Hf5CuGe3 [No. 193] by r2SCAN meta-GGA -> V/N 17.9 Å^3/atom
Ca6PbSn2 [No. 164] by r2SCAN meta-GGA -> V/N 36.0 Å^3/atom
RbFeBr3 [Ibam] by r2SCAN meta-GGA -> V/N 29.0 Å^3/atom
BaZrWO6 [P6322] by r2SCAN meta-GGA -> V/N 15.9 Å^3/atom
Hf2TiCo3As3 [No. 156] by r2SCAN meta-GGA -> V/N 15.5 Å^3/atom
NaFeAlH6 [No. 216] by r2SCAN meta-GGA -> V/N 8.4 Å^3/atom
TcAl12 [No. 204] by r2SCAN meta-GGA -> V/N 16.1 Å^3/atom
Cs2AgIBr2 [No. 62] by HSEsol -> V/N 40.3 Å^3/atom
Cd2P3Cl [No. 15] by r2SCANh -> V/N 22.6 Å^3/atom [measured: Cd2P3Cl (Cc): volume = 22.13 Å³/atom (diffraction)]
ArSi3O6 [No. 166] by r2SCAN meta-GGA -> V/N 15.3 Å^3/atom
CuBrCl [Cm] by r2SCAN meta-GGA -> V/N 25.1 Å^3/atom
Rb2Na3TlO4 [No. 72] by r2SCAN meta-GGA -> V/N 19.1 Å^3/atom
CaSnO3 [I4/mcm] by HSE06 hybrid DFT -> V/N 12.5 Å^3/atom [measured: CaSnO3 (Pm-3m): volume = 10.97 Å³/atom (diffraction)]
Ba4NAt4Cl [No. 23] by r2SCAN+rVV10 -> V/N 41.8 Å^3/atom
CuAl2PN4 [No. 121] by HSEsol -> V/N 9.8 Å^3/atom
Fe3Ti3O10 [No. 8] by r2SCAN+U -> V/N 11.6 Å^3/atom